## Rb2CdOF2 [Immm]
derived from G0W0@HSE06 results
Eg(G0W0) − Eg(HSE06): 1.23 eV

## orthorhombic-I hafnium(IV) oxide
r2SCAN, at 300 K with vibrations results
mean atomic volume at T = 300 K (r²SCAN, lattice vibrations included): 11.14 Å³/atom
expt.: volume 11.04 Å³/atom (diffraction)

## Ba2MnO3 [C2/c]
r2SCAN+U results
atomic volume: 18 Å³/atom
expt.: Ba2MnO3 (Cc): volume 17.88 Å³/atom (diffraction)

## CoGa6O [P21]
r2SCAN results
atomic volume: 16 Å³/atom

## BeGa2SiN4 [I-4]
r2SCAN results
magnetic moment: 0.0 μB per atom

## Sn2GeO4 [P42/mbc]
r2SCAN+rVV10 results
magnetic moment: 0.0 μB per atom

## MgNiGe3As4 [P3m1], spin polarisation off
r2SCAN+rVV10 results
mass density: 5.33 g/cc
atomisation energy per atom: 3.42 eV atom⁻¹
N(EF): 0.359 per eV per atom

## WSi2O7 [P21]
r2SCAN+rVV10 results
E_form: -2.7 eV atom⁻¹

## BaMn2N2 [P21/m]
HSE06 results
calculated smallest direct band-gap energy Eg,dir: 1.44 eV

## GdCu3O3 [P2221]
r2SCAN results
largest local moment: 6.86 μ_B
saturation magnetisation μ_0M_s: 0.00 T
energy of the lowest non-ferromagnetic order relative to the ferromagnetic state: -5 meV per magnetic atom

## LiSnAs [R-3m]
r2SCAN+rVV10 results
G-modulus: 32 GPa
Young's modulus: 77 GPa

## K4Mg2OsTaO6F6 [P3m1]
r2SCAN+rVV10 results
bulk modulus B0: 86 GPa

## CuCrF8 [I4/m]
r2SCAN+U+rVV10 results
G-modulus: 14 GPa
Young's modulus: 35 GPa

## AuIrO2 [R-3m], (10-14) surface plane
r2SCAN results
specific surface energy: 1.1 J/m2

## CuInZrTe4 [P2/m]
r2SCAN+rVV10 results
mass density: 6.09 g/cc
signed distance to the hull of all other phases (positive above): 72 meV per atom
atomisation energy per atom: 3.82 eV atom⁻¹
N(EF): 0.16 per eV per atom

## InNbF8 [P2/c]
r2SCAN+rVV10 results
calculated smallest direct band-gap energy Eg,dir: 5.68 eV